DFT results

compound  space group  system  functional  cell volume per atom [Å3/atom]  measured
Cu2InGaO4  P-6m2  uniaxial [0001] strain of +1.5%  PBE  12.8  -
FeCoB  Cm  -  PET-OMat-S (machine-learned potential)  8.8  -
c-ZrO2  -  -  PBE  11.2  volume = 10.99 Å³/atom (diffraction)
Ir2FeSn  Fm-3m  -  LDA  14.6  -